Simulation summary

[PET-MAD-S 1.6 (machine-learned potential)] monoclinic Al₄PSbAs₂ (space group Cm): longitudinal sound velocity vl (polycrystalline) = 5.660 km s⁻¹, S-wave velocity of the polycrystalline material = 3.235 km s⁻¹, ΘD (elastic) = 371.8 K
[PBEsol] bismite (Bi₂O₃): average volume per atom = 16.2 Å³/atom [experiment: volume = 16.47 Å³/atom (diffraction)]
[PBEsol] orthorhombic Ti₂ZrHfO₈ (space group Imm2): average high-frequency dielectric constant = 6.288, directionally averaged long-wavelength refractive index = 2.508
[r2SCAN+D3(BJ)] orthorhombic BiBaO₂Cl (space group Cmcm), (100) surface plane, 5.8 Å thin film: valence band maximum below the vacuum level = 6.46 eV
[PBE+D3(BJ)] orthorhombic Ti₂N₂ClBr (space group Pmm2), nanosheet, thickness of 2 layers (remark: doubtful): valence band maximum below the vacuum level = 5.74 eV
[LDA] zinc-blende CdS (space group F4̄3m), (110) surface plane, 10.5 Å thin film (remark: doubtful: it includes the strain energy of another functional's geometry): specific surface energy = 0.51 J/m^2
[PBEsol] orthorhombic Pd₂GeSi (space group Pmn2₁): density of electronic states g(E) within roughly 0.4 eV on either side of the Fermi level = 0.267 states/eV per atom
[PBE] rhombohedral AlGaSb₂ (space group R3m), (112̄0) surface plane, 6.6 Å thin film: specific surface energy = 0.52 J/m^2